DFT results

We ran MACE-MPA-0 (machine-learned potential) on In5NAs4 in R3m and found that its formation energy per atom is -0.06 eV per atom.
When CaBaHfZrO6 in Pm is calculated with PBEsol (remark: doubtful), the harmonic mean of the directional hole effective masses is 2.150 m0.
When AlAg3 in Pm-3m is calculated with LDA, the DOS near E_F (about ±0.2 eV) is 0.304 states/eV per atom and the mean carrier speed at the Fermi energy is 11.78 10⁵ m/s.
We ran PET-OMat-S (machine-learned potential) on Mg4Sn3SiAs8 in P3m1 and found that its bulk modulus K is 43 GPa.
When hexagonal Pd2Ge (+3% biaxial strain in the (0001) plane) is calculated with r2SCAN+rVV10, the DOS near E_F (about ±0.2 eV) is 0.230 states/eV per atom.
When Cd2AsBr in R3m is calculated with r2SCAN+D3(BJ), the average volume per atom is 30.5 Å^3/atom.
We ran MACE-MPA-0 (machine-learned potential) on ZrPdSn in F-43m (remark: without LO-TO splitting) and found that its top zone-centre optical mode is 178 cm^-1.
When MgCdIn4Te8 in F-43m is calculated with PET-OMAD-S (machine-learned potential), the formation energy per atom is -0.31 eV per atom.
We ran PBEsol+D3(BJ)-ATM on zinc-blende BeS in F-43m (-3% uniaxial strain along [001]) and found that its calculated lowest direct bandgap is 5.402 eV.
When Nb2WMoSe8 in Pmm2 (-1.5% uniaxial strain along [001]) is calculated with r2SCAN+D3(BJ), the length of lattice vector a is 3.397 Å, the lattice parameter b is 12.88 Å, the c-axis lattice parameter is 5.768 Å, the volumetric mass density is 7.220 g/cm³, the average nearest-neighbor distance ⟨d_NN⟩ is 2.539 Å and the minimum distance from W to its nearest neighbors is 2.516 Å.
We ran MS2 on an ultrathin sheet of Mo2GeO2 and found that its work function φ is 4.66 eV.
We ran LDA on RuO4 in C2/c and found that its CBM effective mass is 2.61 m0.
When Cd2MnZnTe4 in Cm is calculated with MACE-MPA-0 (machine-learned potential), the average volume per atom is 34.1 Å^3/atom.
When CuAl2-type AgIn2 (+2.4% biaxial strain in the (100) plane) is calculated with MACE-MPA-0 (machine-learned potential), the average volume per atom is 23.7 Å^3/atom. In the lab, unstrained AgIn2 (I4/mcm) shows a volume of 22.17 Å³/atom (diffraction).
We ran PBE on CsY2CAs in P4mm (+0.5% biaxial strain in the (001) plane) and found that its average volume per atom is 35.3 Å^3/atom.
When Ge5SiN8 in R-3m (-1.2% uniaxial strain along [1-100]) is calculated with LDA, the average volume per atom is 9.3 Å^3/atom.
When Mn3ZnTe4 in P-43m is calculated with r2SCAN, the volumetric mass density is 4.900 g/cm³, the average nearest-neighbor distance ⟨d_NN⟩ is 2.702 Å, the length of lattice vector a is 6.308 Å and the ⟨d_NN⟩ (Mn site, 4-fold coordination) is 2.752 Å.
When Ge2Ga2O5 in P-3m1 is calculated with PBE, the calculated E_gap is 0.70 eV.
When La4NiCd in F-43m is calculated with PBE, the length of lattice vector a is 14.19 Å. Experimentally, it has a = 14.274 Å (Guinier powder X-ray diffraction).
We ran PBEsol on HfPtSi in Pnma and found that its formation energy per atom is -1.17 eV per atom.
When MoN in P63/mmc (+2% biaxial strain in the (0001) plane, other dimensions held) is calculated with PBE, the DOS near E_F (about ±0.2 eV) is 0.434 states/eV per atom, the strain energy is 18.55 meV/atom and the mean in-plane stress (negative in compression) is 14.54 GPa.
When an ultrathin sheet of GeSb2SeTe3 (+1.2% biaxial strain in its plane) is calculated with PBEsol, the average nearest-neighbor distance ⟨d_NN⟩ is 2.924 Å, the geometric thickness (center to center of the outermost atoms) is 10.51 Å, the minimum distance from Se to its nearest neighbors is 2.990 Å and the distance from selenium to the furthest atom in its first coordination sphere is 2.996 Å.
When TaMo3S6Se2 in Pm is calculated with PBE+D3(BJ), the average volume per atom is 18.2 Å^3/atom.
When GeZn2O3 in P3m1 is calculated with r2SCAN, the formation energy per atom is -1.24 eV per atom.